Relaxed structures from a DFT study of C on Se's site in Bi2Se3 (R-3m)

They can include metastable forms and reference structures, such as a clean host or a free molecule. Learned potentials proposed many of the starting structures, and made any amorphous part.

A periodic cell (Bi20CSe29, charge -2), relaxed in r2SCAN+rVV10:
50
Lattice="-10.3616 3.5894 0 -4.1447 -4.7858 -9.76 -6.217 -5.9823 9.76" pbc="T T T"
Bi -12.63 -2.274 -8.126
Bi -8.332 -2.416 -7.786
Se -6.161 -3.623 -6.373
Se -14.496 -3.529 -6.368
Se -10.446 -3.516 -6.353
Se -12.463 -0.01 -6.384
Se -12.432 -4.79 -3.525
Se -8.305 -4.791 -3.505
Se -14.494 -1.205 -3.512
Se -6.215 -1.212 -3.511
Se -16.692 -4.851 -3.409
Se -10.357 -1.09 -3.395
Bi -14.549 -5.999 -2.002
Bi -10.384 -5.978 -1.956
Bi -6.219 -6.033 -1.951
Bi -12.401 -2.368 -1.967
Bi -8.317 -2.366 -1.947
Bi -4.162 -2.417 -1.935
Bi -18.87 -6.105 -1.623
Bi -10.346 1.431 -1.631
Se -16.526 -7.176 -0.007
Se -12.446 -7.137 -0.007
Se -8.261 -7.126 -0.006
Se -14.513 -3.584 -0.01
Se -10.361 -3.589 -0.002
Se -6.203 -3.591 0.007
Se -12.457 -0.052 0
Se -8.272 -0.044 0.006
Se -4.189 0 0.006
Bi -10.366 -8.622 1.621
Bi -1.841 -1.076 1.616
Bi -16.55 -4.764 1.927
Bi -12.397 -4.816 1.948
Bi -14.499 -1.147 1.947
Bi -8.316 -4.813 1.963
Bi -10.333 -1.206 1.953
Bi -6.166 -1.191 1.993
Se -10.356 -6.09 3.392
Se -4.028 -2.325 3.406
Se -14.503 -5.964 3.508
Se -6.225 -5.976 3.507
Se -12.416 -2.385 3.501
Se -8.284 -2.39 3.521
Se -10.28 -3.659 6.341
Se -8.248 -7.174 6.38
Se -14.555 -3.554 6.369
Se -6.218 -3.649 6.366
Bi -12.379 -4.761 7.779
Bi -8.065 -4.92 8.143
C -6.224 -5.976 9.753

A periodic cell (Bi20CSe29), relaxed in r2SCAN+rVV10 with forces of up to 0.18 eV/Å left:
50
Lattice="-10.3616 3.5894 0 -4.1447 -4.7858 -9.76 -6.217 -5.9823 9.76" pbc="T T T"
Bi -12.393 -2.432 -7.771
Bi -8.238 -2.442 -7.725
Se -6.081 -3.627 -6.39
Se -12.505 0.005 -6.443
Se -14.47 -3.615 -6.222
Se -10.448 -3.566 -6.232
Se -16.435 -4.665 -3.605
Se -12.338 -4.796 -3.495
Se -8.326 -4.791 -3.499
Se -6.204 -1.236 -3.475
Se -14.447 -1.14 -3.526
Se -10.351 -0.95 -3.323
Bi -14.473 -5.925 -2.085
Bi -6.144 -5.951 -2.036
Bi -10.327 -5.929 -1.879
Bi -4.179 -2.451 -1.873
Bi -12.342 -2.277 -1.928
Bi -8.365 -2.3 -1.935
Bi -18.349 -6.06 -1.752
Bi -10.396 1.988 -1.71
Se -12.531 -7.168 -0.006
Se -8.171 -7.167 -0.036
Se -14.513 -3.587 -0.013
Se -10.365 -3.606 0.007
Se -6.225 -3.596 0.042
Se -12.434 -0.047 0.044
Se -16.471 -7.248 0.056
Se -8.285 -0.078 0.065
Se -4.234 -0.077 0.122
Bi -10.337 -8.59 1.281
Bi -14.5 -1.256 1.858
Bi -6.344 -1.282 1.943
Bi -8.302 -4.885 1.988
Bi -16.524 -4.815 1.966
Bi -12.424 -4.842 1.955
Bi -10.38 -1.244 1.968
Bi -2.13 -1.301 2.071
Se -10.365 -6.269 3.258
Se -14.471 -6.015 3.547
Se -6.214 -6.013 3.515
Se -12.449 -2.431 3.488
Se -4.127 -2.424 3.541
Se -8.327 -2.484 3.566
Se -10.565 -3.568 6.216
Se -8.352 -7.162 6.319
Se -14.519 -3.596 6.293
Se -6.232 -3.962 6.84
Bi -12.502 -4.836 7.833
Bi -8.62 -4.849 8.023
C -6.207 -5.136 8.595

A periodic cell (Bi20CSe29, atomic moments summing to 1.1 μB), relaxed in r2SCAN+rVV10 with forces of up to 0.11 eV/Å left:
50
Lattice="-10.3616 3.5894 0 -4.1447 -4.7858 -9.76 -6.217 -5.9823 9.76" pbc="T T T"
Bi -12.572 -2.302 -8.024
Bi -8.331 -2.379 -7.83
Se -6.172 -3.61 -6.363
Se -10.511 -3.489 -6.377
Se -12.472 -0.01 -6.362
Se -14.502 -3.538 -6.349
Se -12.45 -4.783 -3.517
Se -8.325 -4.786 -3.521
Se -14.51 -1.213 -3.503
Se -6.21 -1.21 -3.501
Se -16.716 -4.885 -3.396
Se -10.362 -1.054 -3.392
Bi -14.516 -6 -1.953
Bi -12.418 -2.365 -1.953
Bi -6.238 -6.007 -1.946
Bi -10.379 -5.948 -1.947
Bi -8.31 -2.37 -1.947
Bi -4.166 -2.425 -1.924
Bi -18.794 -6.061 -1.747
Bi -10.352 1.379 -1.724
Se -16.542 -7.177 -0.002
Se -12.461 -7.145 -0.003
Se -8.274 -7.135 -0.013
Se -14.514 -3.579 -0.008
Se -10.359 -3.59 -0.002
Se -6.201 -3.598 0.004
Se -12.443 -0.046 0.008
Se -8.257 -0.035 0.001
Se -4.175 -0.002 0
Bi -10.361 -8.564 1.714
Bi -1.925 -1.12 1.742
Bi -16.549 -4.754 1.92
Bi -12.404 -4.81 1.946
Bi -8.298 -4.817 1.949
Bi -14.477 -1.177 1.944
Bi -10.336 -1.231 1.942
Bi -6.198 -1.187 1.945
Se -10.353 -6.124 3.387
Se -4 -2.296 3.394
Se -14.506 -5.969 3.499
Se -6.207 -5.968 3.501
Se -12.391 -2.392 3.516
Se -8.265 -2.4 3.511
Se -6.217 -3.643 6.348
Se -8.242 -7.17 6.359
Se -10.208 -3.689 6.375
Se -14.542 -3.567 6.354
Bi -12.382 -4.797 7.822
Bi -8.125 -4.891 8.039
C -6.23 -5.969 9.744

A periodic cell (Bi20CSe29, charge -1, atomic moments summing to 0.6 μB), relaxed in r2SCAN+rVV10 with forces of up to 0.11 eV/Å left:
50
Lattice="-10.3616 3.5894 0 -4.1447 -4.7858 -9.76 -6.217 -5.9823 9.76" pbc="T T T"
Bi -12.617 -2.28 -8.104
Bi -8.344 -2.4 -7.803
Se -6.161 -3.619 -6.369
Se -10.455 -3.508 -6.35
Se -12.486 -0.009 -6.381
Se -14.503 -3.542 -6.344
Se -12.447 -4.782 -3.522
Se -8.31 -4.777 -3.51
Se -14.497 -1.204 -3.507
Se -6.206 -1.201 -3.501
Se -16.7 -4.86 -3.415
Se -10.368 -1.053 -3.363
Bi -14.544 -6.02 -2.012
Bi -10.386 -5.972 -1.956
Bi -6.229 -6.014 -1.96
Bi -12.42 -2.372 -1.944
Bi -8.307 -2.364 -1.937
Bi -4.156 -2.418 -1.931
Bi -18.847 -6.099 -1.664
Bi -10.338 1.423 -1.671
C -20.636 -7.103 -0.089
Se -16.537 -7.172 0
Se -12.455 -7.138 -0.015
Se -8.264 -7.126 -0.011
Se -14.516 -3.576 0.003
Se -10.359 -3.587 0.002
Se -6.202 -3.594 0.007
Se -8.264 -0.053 0.02
Se -12.451 -0.047 0.017
Se -4.172 -0.002 0.013
Bi -10.377 -8.618 1.632
Bi -1.989 -1.167 1.801
Bi -16.56 -4.764 1.932
Bi -12.396 -4.832 1.948
Bi -14.489 -1.21 1.919
Bi -8.31 -4.821 1.955
Bi -10.334 -1.227 1.958
Bi -6.206 -1.163 1.967
Se -10.347 -6.122 3.379
Se -4.006 -2.315 3.415
Se -14.507 -5.969 3.506
Se -6.216 -5.971 3.505
Se -12.419 -2.406 3.504
Se -8.267 -2.39 3.524
Se -10.29 -3.656 6.327
Se -8.231 -7.176 6.377
Se -14.552 -3.559 6.374
Se -6.209 -3.637 6.352
Bi -12.363 -4.774 7.801
Bi -8.057 -4.912 8.139

A periodic cell (Bi20CSe29, charge -2), relaxed in r2SCAN+rVV10:
50
Lattice="-10.3616 3.5894 0 -4.1447 -4.7858 -9.76 -6.217 -5.9823 9.76" pbc="T T T"
Bi -12.421 -2.388 -7.817
Bi -8.256 -2.434 -7.833
Se -14.502 -3.57 -6.272
Se -6.188 -3.582 -6.251
Se -10.361 -3.549 -6.259
Se -12.463 -0.008 -6.252
Se -16.52 -4.815 -3.502
Se -12.486 -4.821 -3.5
Se -8.326 -4.72 -3.533
Se -6.296 -1.256 -3.508
Se -10.409 -1.126 -3.529
C -14.524 -1.185 -2.933
Bi -5.965 -5.801 -2.107
Bi -4.158 -2.691 -2.109
Bi -12.724 -2.22 -2.098
Bi -8.385 -2.37 -1.974
Bi -10.347 1.216 -1.951
Bi -14.493 -6.008 -1.942
Bi -18.588 -5.926 -1.919
Bi -10.354 -5.929 -1.944
Se -20.702 -7.167 -0.002
Se -16.577 -7.203 0.007
Se -12.421 -7.196 -0.004
Se -8.299 -7.164 0.018
Se -14.524 -3.664 0.026
Se -10.378 -3.591 0.025
Se -6.28 -3.539 0.037
Se -12.373 0.037 0.029
Se -8.275 0.003 0.019
Se -4.127 -0.005 0.03
Bi -10.321 -8.352 1.91
Bi -16.587 -4.784 1.917
Bi -12.43 -4.798 1.899
Bi -8.316 -4.765 1.87
Bi -14.517 -1.2 1.882
Bi -10.367 -1.196 1.911
Bi -6.208 -1.197 1.916
Bi -2.06 -1.183 1.912
Se -6.187 -5.964 3.45
Se -14.511 -5.963 3.454
Se -10.358 -5.99 3.492
Se -12.445 -2.384 3.454
Se -8.267 -2.388 3.477
Se -4.123 -2.404 3.467
Se -8.222 -7.217 6.237
Se -10.357 -3.661 6.277
Se -14.448 -3.577 6.306
Se -6.205 -3.596 6.304
Bi -12.412 -4.859 7.836
Bi -8.285 -4.853 7.83

A periodic cell (Bi20CSe29), relaxed in r2SCAN+rVV10 with forces of up to 0.21 eV/Å left:
50
Lattice="-10.3616 3.5894 0 -4.1447 -4.7858 -9.76 -6.217 -5.9823 9.76" pbc="T T T"
Se -4.171 -4.796 -9.694
Bi -8.302 -2.365 -7.768
Bi -12.444 -2.242 -7.568
Se -10.338 -3.527 -6.222
Se -6.233 -3.463 -6.227
Se -12.391 0.154 -6.224
Se -14.5 -2.93 -5.482
C -14.506 -2.06 -3.801
Se -8.313 -4.801 -3.57
Se -16.675 -4.947 -3.505
Se -12.383 -4.948 -3.497
Se -10.355 -1.184 -3.546
Se -6.189 -1.2 -3.458
Bi -5.937 -5.966 -2.418
Bi -12.715 -2.343 -2.398
Bi -10.29 -6.028 -1.973
Bi -8.292 -2.386 -1.959
Bi -14.521 -6.005 -1.91
Bi -4.122 -2.416 -1.934
Bi -10.38 1.161 -1.877
Bi -18.676 -6.021 -1.831
Se -12.433 -7.162 -0.005
Se -8.257 -7.17 0.017
Se -14.499 -3.565 -0.03
Se -10.389 -3.485 0.037
Se -6.224 -3.538 0.01
Se -4.078 -0.179 -0.037
Se -8.313 -0.014 -0.002
Se -16.651 -7.222 0.07
Se -12.431 0.05 0.052
Bi -10.389 -1.348 1.768
Bi -10.314 -8.306 1.887
Bi -12.465 -4.79 1.887
Bi -8.269 -4.797 1.891
Bi -16.533 -4.696 1.85
Bi -14.491 -1.157 1.872
Bi -6.253 -1.231 1.906
Bi -2.038 -1.111 2.144
Se -12.432 -2.402 3.433
Se -8.323 -2.4 3.442
Se -14.5 -5.976 3.479
Se -6.196 -5.958 3.461
Se -10.355 -5.943 3.456
Se -4.186 -2.369 3.502
Se -8.292 -7.159 6.316
Se -14.508 -3.609 6.332
Se -10.367 -3.619 6.316
Se -6.2 -3.606 6.294
Bi -12.444 -4.794 7.871
Bi -8.275 -4.79 7.879

A periodic cell (Bi20CSe29, atomic moments summing to 1.1 μB), relaxed in r2SCAN+rVV10:
50
Lattice="-10.3616 3.5894 0 -4.1447 -4.7858 -9.76 -6.217 -5.9823 9.76" pbc="T T T"
Bi -12.425 -2.4 -7.841
Bi -8.263 -2.417 -7.836
Se -14.514 -3.56 -6.289
Se -10.347 -3.584 -6.279
Se -6.178 -3.601 -6.279
Se -12.457 -0.026 -6.267
Se -16.546 -4.759 -3.512
Se -12.47 -4.772 -3.519
Se -8.272 -4.762 -3.53
Se -6.231 -1.256 -3.515
Se -10.413 -1.169 -3.534
C -14.528 -1.174 -2.75
Bi -14.498 -5.97 -1.955
Bi -10.368 -5.943 -1.959
Bi -6.106 -5.861 -2.019
Bi -4.173 -2.542 -2.017
Bi -8.357 -2.375 -1.965
Bi -12.594 -2.283 -2.017
Bi -10.358 1.216 -1.956
Bi -18.619 -5.932 -1.943
Se -16.572 -7.204 -0.018
Se -12.422 -7.196 -0.034
Se -8.288 -7.177 0.006
Se -14.525 -3.633 0.02
Se -10.345 -3.6 0.024
Se -6.233 -3.569 -0.01
Se -12.425 0.02 -0.002
Se -8.281 -0.005 -0.018
Se -4.14 0.01 0.003
Bi -10.324 -8.38 1.895
Bi -16.574 -4.786 1.928
Bi -12.419 -4.801 1.918
Bi -8.306 -4.785 1.894
Bi -14.502 -1.222 1.933
Bi -10.354 -1.198 1.913
Bi -6.202 -1.197 1.912
Bi -2.066 -1.193 1.895
Se -14.49 -5.973 3.485
Se -10.345 -5.997 3.475
Se -6.203 -5.986 3.48
Se -12.421 -2.391 3.474
Se -8.275 -2.378 3.466
Se -4.125 -2.394 3.466
Se -8.302 -7.241 6.242
Se -14.49 -3.577 6.272
Se -10.359 -3.609 6.252
Se -6.223 -3.59 6.269
Bi -12.424 -4.8 7.812
Bi -8.298 -4.811 7.802
Se -16.557 -2.388 9.736

A periodic cell (Bi20CSe29, charge +2, atomic moments summing to 1.3 μB), relaxed in r2SCAN+rVV10 with forces of up to 0.25 eV/Å left:
50
Lattice="-10.3616 3.5894 0 -4.1447 -4.7858 -9.76 -6.217 -5.9823 9.76" pbc="T T T"
Bi -12.315 -2.362 -7.966
Bi -8.28 -2.36 -7.869
Se -6.266 -3.559 -6.368
Se -12.374 0.004 -6.377
Se -10.35 -3.57 -6.339
Se -14.507 -1.548 -4.736
Se -12.49 -4.801 -3.573
Se -16.526 -4.786 -3.546
Se -8.264 -4.83 -3.527
Se -6.219 -1.309 -3.546
Se -10.426 -1.242 -3.514
C -14.506 -1.339 -2.926
Bi -14.466 -5.999 -2.051
Bi -18.651 -5.983 -1.996
Bi -10.347 -6.041 -2.046
Bi -4.148 -2.641 -2
Bi -8.303 -2.418 -2.006
Bi -10.38 1.144 -1.973
Bi -6.137 -5.987 -1.928
Bi -12.545 -2.373 -1.941
Se -8.295 -7.2 -0.061
Se -16.721 -7.268 0.03
Se -12.428 -7.206 -0.049
Se -14.498 -3.639 -0.018
Se -6.218 -3.623 -0.012
Se -12.443 -0.041 -0.035
Se -8.263 -0.044 -0.044
Se -10.357 -3.534 0.091
Se -4.02 -0.135 0.074
Bi -10.334 -8.381 1.808
Bi -10.368 -1.402 1.816
Bi -2.198 -1.157 1.847
Bi -8.255 -4.873 1.95
Bi -16.521 -4.74 1.923
Bi -14.496 -1.225 1.911
Bi -6.273 -1.237 1.916
Bi -12.444 -4.881 1.954
Se -12.409 -2.444 3.446
Se -4.153 -2.387 3.442
Se -14.525 -6.015 3.504
Se -10.345 -6.042 3.467
Se -6.174 -6.005 3.518
Se -8.32 -2.453 3.461
Se -8.303 -7.28 6.237
Se -14.48 -3.653 6.226
Se -10.375 -3.659 6.234
Se -6.227 -3.607 6.2
Bi -12.481 -4.877 7.708
Bi -8.291 -4.861 7.762
Se -16.559 -2.395 9.68

A periodic cell (Bi20CSe29, charge +4), relaxed in r2SCAN+rVV10 with forces of up to 0.10 eV/Å left:
50
Lattice="-10.3616 3.5894 0 -4.1447 -4.7858 -9.76 -6.217 -5.9823 9.76" pbc="T T T"
Bi -12.344 -2.513 -7.956
Bi -8.394 -2.358 -7.878
Se -10.367 -3.611 -6.283
Se -5.748 -3.82 -6.005
Se -14.538 -3.044 -6.013
C -14.505 -1.174 -6.012
Se -12.879 -0.255 -5.996
Se -8.223 -4.782 -3.459
Se -6.219 -1.273 -3.491
Se -16.531 -4.742 -3.445
Se -12.424 -4.74 -3.448
Se -10.436 -1.206 -3.428
Bi -18.673 -5.955 -1.977
Bi -14.499 -5.976 -2.014
Bi -10.306 -6.015 -1.981
Bi -8.26 -2.405 -1.96
Bi -6.039 -5.847 -1.931
Bi -4.198 -2.633 -1.93
Bi -12.417 -2.361 -1.891
Bi -10.392 1.25 -1.91
Se -20.688 -7.142 0.018
Se -8.254 -7.126 0.013
Se -6.221 -3.606 0.029
Se -4.136 -0.039 -0.001
Se -12.397 -7.145 0.069
Se -14.62 -3.639 0.14
Se -10.444 -3.444 0.1
Se -12.478 0.022 0.07
Se -8.284 0.017 0.061
Se -16.483 -7.261 0.164
Bi -10.309 -8.176 1.724
Bi -2.228 -1.254 1.775
Bi -16.44 -4.654 1.926
Bi -10.374 -1.363 1.936
Bi -8.246 -4.79 2.025
Bi -14.496 -1.18 2.049
Bi -6.244 -1.235 1.971
Bi -12.446 -4.805 2.07
Se -14.548 -5.969 3.539
Se -10.336 -5.976 3.518
Se -8.303 -2.389 3.544
Se -4.137 -2.356 3.514
Se -6.211 -5.961 3.589
Se -12.408 -2.375 3.576
Se -8.346 -7.232 6.34
Se -14.523 -3.594 6.283
Se -10.36 -3.611 6.284
Se -6.184 -3.589 6.279
Bi -12.457 -4.849 7.745
Bi -8.324 -4.85 7.864

A periodic cell (Bi20CSe29, charge -1, atomic moments summing to 0.5 μB), relaxed in r2SCAN+rVV10:
50
Lattice="-10.3616 3.5894 0 -4.1447 -4.7858 -9.76 -6.217 -5.9823 9.76" pbc="T T T"
Bi -12.422 -2.394 -7.833
Bi -8.259 -2.421 -7.83
Se -14.501 -3.557 -6.275
Se -10.352 -3.566 -6.269
Se -6.182 -3.594 -6.254
Se -12.464 -0.019 -6.252
Se -16.536 -4.779 -3.511
Se -12.468 -4.792 -3.502
Se -8.288 -4.759 -3.528
Se -6.257 -1.257 -3.517
Se -10.408 -1.17 -3.526
C -14.51 -1.193 -2.821
Bi -6.055 -5.865 -2.047
Bi -4.154 -2.586 -2.048
Bi -8.35 -2.388 -1.968
Bi -12.614 -2.28 -2.046
Bi -14.498 -5.987 -1.94
Bi -18.609 -5.935 -1.926
Bi -10.351 -5.943 -1.934
Bi -10.357 1.209 -1.947
Se -20.704 -7.172 -0.009
Se -16.566 -7.197 -0.002
Se -12.423 -7.183 -0.011
Se -8.301 -7.178 0.02
Se -14.528 -3.623 0.015
Se -10.352 -3.592 0.029
Se -6.247 -3.568 0.014
Se -12.411 0.02 0.013
Se -8.282 -0.003 0.002
Se -4.139 0.015 0.033
Bi -10.331 -8.36 1.915
Bi -16.585 -4.781 1.932
Bi -12.425 -4.79 1.916
Bi -8.31 -4.773 1.885
Bi -14.515 -1.197 1.925
Bi -10.36 -1.195 1.924
Bi -6.207 -1.191 1.918
Bi -2.07 -1.184 1.915
Se -14.501 -5.96 3.471
Se -10.359 -5.977 3.49
Se -6.2 -5.973 3.474
Se -12.433 -2.381 3.471
Se -8.28 -2.383 3.48
Se -4.133 -2.387 3.482
Se -8.265 -7.219 6.242
Se -14.478 -3.586 6.297
Se -10.361 -3.633 6.273
Se -6.218 -3.593 6.299
Bi -12.419 -4.834 7.829
Bi -8.295 -4.83 7.829

A periodic cell (Bi20CSe29, charge +1, atomic moments summing to 0.7 μB), relaxed in r2SCAN+rVV10 with forces of up to 0.13 eV/Å left:
50
Lattice="-10.3616 3.5894 0 -4.1447 -4.7858 -9.76 -6.217 -5.9823 9.76" pbc="T T T"
Bi -12.355 -2.361 -7.898
Bi -8.299 -2.393 -7.89
Se -6.289 -3.56 -6.357
Se -12.343 0.01 -6.384
Se -10.362 -3.577 -6.325
Se -14.493 -1.363 -4.813
Se -16.519 -4.808 -3.554
Se -12.498 -4.821 -3.575
Se -6.235 -1.325 -3.552
Se -8.265 -4.826 -3.545
Se -10.436 -1.241 -3.524
C -14.535 -1.331 -2.952
Bi -18.632 -5.997 -1.968
Bi -14.48 -6.016 -2.024
Bi -10.346 -6.028 -2.049
Bi -6.096 -6.002 -1.968
Bi -4.151 -2.676 -2.03
Bi -12.603 -2.381 -1.975
Bi -8.317 -2.425 -2.017
Bi -10.377 1.134 -1.974
Se -16.704 -7.291 0
Se -12.421 -7.217 -0.038
Se -8.32 -7.204 -0.035
Se -14.494 -3.645 -0.036
Se -6.231 -3.625 -0.002
Se -12.435 -0.037 -0.032
Se -8.275 -0.039 -0.041
Se -10.356 -3.525 0.102
Se -4.011 -0.137 0.091
Bi -10.325 -8.367 1.803
Bi -10.377 -1.367 1.811
Bi -8.269 -4.856 1.93
Bi -16.513 -4.745 1.9
Bi -14.5 -1.218 1.904
Bi -6.25 -1.228 1.892
Bi -2.144 -1.155 1.934
Bi -12.443 -4.872 1.958
Se -12.413 -2.437 3.445
Se -8.31 -2.44 3.442
Se -14.526 -6.013 3.483
Se -10.358 -6.035 3.476
Se -6.173 -6.01 3.502
Se -4.156 -2.401 3.455
Se -8.288 -7.283 6.223
Se -10.369 -3.671 6.246
Se -6.222 -3.612 6.228
Se -14.456 -3.658 6.253
Bi -12.45 -4.905 7.751
Bi -8.295 -4.887 7.781
Se -16.558 -2.402 9.704

A periodic cell (Bi20CSe29, charge +6), relaxed in r2SCAN+rVV10 with forces of up to 0.10 eV/Å left:
50
Lattice="-10.3616 3.5894 0 -4.1447 -4.7858 -9.76 -6.217 -5.9823 9.76" pbc="T T T"
Bi -12.35 -2.521 -7.986
Bi -8.437 -2.296 -7.827
Se -10.369 -3.592 -6.293
Se -5.693 -3.76 -6.017
Se -14.545 -3.027 -5.973
C -14.459 -1.158 -5.995
Se -12.828 -0.269 -6.011
Se -16.587 -4.811 -3.462
Se -8.275 -4.826 -3.461
Se -6.197 -1.188 -3.506
Se -12.401 -4.756 -3.445
Se -10.375 -1.245 -3.407
Bi -10.375 -6.068 -2.006
Bi -18.74 -6.039 -2.006
Bi -14.522 -5.965 -1.989
Bi -12.257 -2.426 -1.853
Bi -8.177 -2.409 -1.937
Bi -4.15 -2.261 -1.867
Bi -10.385 1.24 -1.878
Bi -6.353 -6.053 -1.841
Se -8.173 -7.146 -0.073
Se -4.151 -0.142 -0.094
Se -10.33 -10.732 0.01
Se -6.238 -3.617 0.031
Se -10.465 -3.457 0.035
Se -8.287 0.004 0.036
Se -12.38 -7.151 0.097
Se -12.447 0.033 0.104
Se -16.504 -7.257 0.156
Se -14.606 -3.677 0.183
Bi -10.377 -8.172 1.839
Bi -2.213 -1.296 1.804
Bi -16.442 -4.658 1.935
Bi -10.381 -1.352 1.908
Bi -6.262 -1.259 1.975
Bi -14.478 -1.175 2.024
Bi -12.433 -4.79 2.087
Bi -8.179 -4.79 2.052
Se -10.327 -5.959 3.539
Se -8.315 -2.408 3.536
Se -4.134 -2.366 3.515
Se -14.545 -6.009 3.559
Se -6.189 -5.968 3.591
Se -12.405 -2.364 3.562
Se -14.569 -3.63 6.231
Se -6.206 -3.613 6.207
Se -8.308 -7.149 6.317
Se -10.364 -3.568 6.266
Bi -12.483 -4.756 7.718
Bi -8.287 -4.765 7.814

A periodic cell (Bi20CSe29, charge +5, atomic moments summing to 0.6 μB), relaxed in r2SCAN+rVV10:
50
Lattice="-10.3616 3.5894 0 -4.1447 -4.7858 -9.76 -6.217 -5.9823 9.76" pbc="T T T"
Bi -12.349 -2.525 -7.975
Bi -8.415 -2.314 -7.855
Se -10.361 -3.599 -6.301
Se -5.694 -3.761 -6.028
Se -14.549 -3.031 -5.988
C -14.473 -1.16 -6.009
Se -12.837 -0.271 -6.012
Se -16.56 -4.792 -3.472
Se -12.412 -4.756 -3.467
Se -8.249 -4.809 -3.481
Se -6.207 -1.221 -3.511
Se -10.399 -1.229 -3.427
Bi -18.709 -6.001 -1.997
Bi -14.507 -5.975 -2.007
Bi -10.339 -6.031 -2.002
Bi -8.213 -2.413 -1.953
Bi -6.195 -5.967 -1.918
Bi -12.345 -2.399 -1.906
Bi -4.17 -2.388 -1.895
Bi -10.383 1.245 -1.899
Se -8.176 -7.112 -0.067
Se -4.146 -0.15 -0.098
Se -10.329 -10.731 0.008
Se -6.231 -3.601 0.023
Se -10.482 -3.427 0.042
Se -8.286 0.005 0.037
Se -12.379 -7.154 0.076
Se -12.453 0.034 0.086
Se -16.497 -7.272 0.151
Se -14.613 -3.663 0.153
Bi -10.317 -8.158 1.774
Bi -2.209 -1.28 1.785
Bi -16.449 -4.657 1.904
Bi -10.373 -1.346 1.924
Bi -8.21 -4.774 2.022
Bi -6.251 -1.258 1.965
Bi -14.491 -1.172 2.014
Bi -12.438 -4.797 2.06
Se -14.549 -6.004 3.532
Se -10.33 -5.956 3.52
Se -8.303 -2.397 3.542
Se -4.132 -2.363 3.509
Se -6.211 -5.965 3.565
Se -12.414 -2.373 3.553
Se -14.551 -3.614 6.237
Se -6.193 -3.596 6.236
Se -8.326 -7.177 6.317
Se -10.36 -3.588 6.265
Bi -12.477 -4.792 7.719
Bi -8.293 -4.794 7.83

A periodic cell (Bi20CSe29, charge +6), relaxed in r2SCAN+rVV10 with forces of up to 0.13 eV/Å left:
50
Lattice="-10.3616 3.5894 0 -4.1447 -4.7858 -9.76 -6.217 -5.9823 9.76" pbc="T T T"
Bi -12.48 -2.388 -7.8
Bi -8.426 -2.321 -7.835
Se -6.184 -3.564 -6.253
Se -10.291 -3.526 -6.268
Se -14.451 -3.621 -6.186
Se -12.398 -0.008 -6.185
C -6.691 -3.211 -4.467
Se -7.837 -4.454 -3.74
Se -6.183 -1.589 -3.713
Se -12.337 -4.809 -3.515
Se -16.59 -4.752 -3.424
Se -10.21 -1.208 -3.406
Bi -18.724 -6.001 -1.974
Bi -14.478 -5.994 -2.029
Bi -10.492 -6.147 -1.902
Bi -12.194 -2.489 -1.947
Bi -10.266 1.224 -1.894
Bi -8.22 -2.32 -1.691
Bi -6.163 -6.221 -1.569
Bi -3.928 -2.363 -1.629
Se -12.297 -7.149 -0.117
Se -10.408 -3.552 -0.131
Se -4.088 -0.138 -0.059
Se -16.519 -7.241 -0.048
Se -8.212 -7.143 0.041
Se -14.504 -3.651 -0.022
Se -8.206 -0.001 0.049
Se -10.33 -10.704 0.085
Se -6.169 -3.619 0.101
Se -12.382 -0.005 0.089
Bi -2.008 -1.447 1.949
Bi -10.165 -8.318 2.001
Bi -14.445 -1.249 2.045
Bi -6.147 -1.24 2.012
Bi -16.531 -4.752 2.083
Bi -12.327 -4.812 2.053
Bi -8.137 -4.745 2.094
Bi -10.239 -1.24 2.082
Se -14.457 -6.022 3.524
Se -4.073 -2.467 3.548
Se -6.178 -6.004 3.63
Se -10.273 -5.933 3.552
Se -12.362 -2.43 3.557
Se -8.197 -2.371 3.621
Se -6.229 -3.649 6.218
Se -8.267 -7.271 6.345
Se -14.455 -3.587 6.278
Se -10.357 -3.639 6.265
Bi -8.271 -4.832 7.786
Bi -12.411 -4.598 7.925

A periodic cell (Bi20CSe29, charge +5, atomic moments summing to 0.6 μB), relaxed in r2SCAN+rVV10 with forces of up to 0.11 eV/Å left:
50
Lattice="-10.3616 3.5894 0 -4.1447 -4.7858 -9.76 -6.217 -5.9823 9.76" pbc="T T T"
Bi -12.264 -2.304 -7.805
Bi -8.241 -2.323 -7.744
Se -14.525 -3.582 -6.194
Se -10.304 -3.512 -6.203
Se -6.158 -3.546 -6.211
Se -12.46 0.051 -6.176
C -14.546 -4.233 -4.427
Se -12.906 -4.688 -3.673
Se -16.2 -4.526 -3.642
Se -6.219 -1.146 -3.463
Se -8.182 -4.731 -3.416
Se -10.456 -1.202 -3.415
Bi -18.804 -6.129 -1.87
Bi -10.133 -6.067 -1.891
Bi -8.306 -2.299 -1.921
Bi -4.169 -2.301 -1.904
Bi -10.421 1.201 -1.938
Bi -6.064 -5.661 -1.784
Bi -14.498 -6.063 -1.679
Bi -12.479 -2.198 -1.698
Se -8.176 -7.019 -0.202
Se -10.265 -10.666 -0.091
Se -10.533 -3.476 -0.068
Se -12.409 -7.13 -0.042
Se -4.102 -0.098 -0.015
Se -12.437 0.019 0.045
Se -16.617 -7.161 0.13
Se -14.559 -3.55 0.109
Se -6.263 -3.528 0.07
Se -8.334 0.068 0.069
Bi -10.363 -1.315 1.913
Bi -10.313 -8.353 2.017
Bi -12.445 -4.774 2.019
Bi -8.26 -4.762 2.042
Bi -14.516 -1.179 2.016
Bi -6.306 -1.11 1.982
Bi -2.271 -1.103 1.979
Bi -16.544 -4.756 2.089
Se -10.363 -5.96 3.539
Se -12.438 -2.379 3.536
Se -8.304 -2.365 3.548
Se -4.181 -2.281 3.525
Se -14.527 -5.969 3.595
Se -6.247 -5.919 3.582
Se -8.354 -7.173 6.282
Se -14.559 -3.626 6.257
Se -6.168 -3.599 6.278
Se -10.426 -3.523 6.324
Bi -12.514 -4.759 7.808
Bi -8.328 -4.742 7.77
